Simulation summary

Formula & Symmetry & Case & Method & Average volume per atom [Å3/atom] & measured \\
\hline
rhombohedral BaTiO$_3$ & - & - & WC & 13 & volume = 12.83 Å³/atom (diffraction) \\
tetragonal FeCo$_3$PdNi$_3$ & P-4m2 & -2.4% axial strain in the [001] direction & SevenNet-0 (machine-learned potential) & 11 & - \\
cubic Ti$_3$Sn & Pm-3m & -0.75% axial strain in the [001] direction & SevenNet-l3i5 (machine-learned potential) & 18 & - \\
monoclinic TaPtS$_2$Se$_2$ & C2/m & - & LDA & 20 & - \\